With isotropic Eliashberg theory in PBEsol, we obtain for HfSbTc (I4/mmm) a superconducting critical temperature Tc from the isotropic Eliashberg equations of 0.2 K.

Calculations on C₂NbZr (P6₃/mmc) with isotropic Eliashberg theory in PBEsol yield a superconducting critical temperature Tc from the isotropic Eliashberg equations of 27.5 K.

Calculations on C15 Mg₂Th with isotropic Eliashberg theory in PBEsol yield a superconducting critical temperature Tc from the isotropic Eliashberg equations of 1.3 K.

With isotropic Eliashberg theory in PBEsol, we obtain for ThRhP (I41md) a superconducting critical temperature Tc from the isotropic Eliashberg equations of 4.6 K.

Calculations on AcLa₂Tl (P4/mmm) with isotropic Eliashberg theory in PBEsol yield a superconducting critical temperature Tc from the isotropic Eliashberg equations of 9.2 K.

Calculations on La2NCl (R-3m) with isotropic Eliashberg theory in PBEsol yield a superconducting critical temperature Tc from the isotropic Eliashberg equations of 0.0 K.

With isotropic Eliashberg theory in PBEsol, we obtain for InPb2Sn2 (I4/mmm) a superconducting critical temperature Tc from the isotropic Eliashberg equations of 6.2 K.

With isotropic Eliashberg theory in r2SCAN, we obtain for Rh4InAs3 (Imm2) a superconducting critical temperature Tc from the isotropic Eliashberg equations of 0.0 K.

With isotropic Eliashberg theory in PBEsol, we obtain for CuLaMg (P-62m) a superconducting critical temperature Tc from the isotropic Eliashberg equations of 3.0 K.

Calculations on In₃Rh₂Ti₃ (P-62m) with isotropic Eliashberg theory in PBEsol yield a superconducting critical temperature Tc from the isotropic Eliashberg equations of 0.0 K.

Calculations on hexagonal Laves phase CaMg₂ with isotropic Eliashberg theory in PBEsol yield a superconducting critical temperature Tc from the isotropic Eliashberg equations of 0.0 K.

Calculations on NaPb₇S₈ (P4/mmm) with isotropic Eliashberg theory in r2SCAN yield a superconducting critical temperature Tc from the isotropic Eliashberg equations of 2.2 K.

Calculations on CGaHfTi (P-3m1) with isotropic Eliashberg theory in PBEsol yield a superconducting critical temperature Tc from the isotropic Eliashberg equations of 0.0 K.

With isotropic Eliashberg theory in PBEsol, we obtain for AuBiPb (F-43m) a superconducting critical temperature Tc from the isotropic Eliashberg equations of 0.3 K.

Calculations on Nb4CoSi (P4/mcc) with isotropic Eliashberg theory in r2SCAN yield a superconducting critical temperature Tc from the isotropic Eliashberg equations of 6.3 K. When Nb4CoSi (P4/mcc) is measured, the superconducting temperature is 6 K.

With isotropic Eliashberg theory in PBEsol, we obtain for MoTa₂Zr (Fm-3m) a superconducting critical temperature Tc from the isotropic Eliashberg equations of 12.0 K.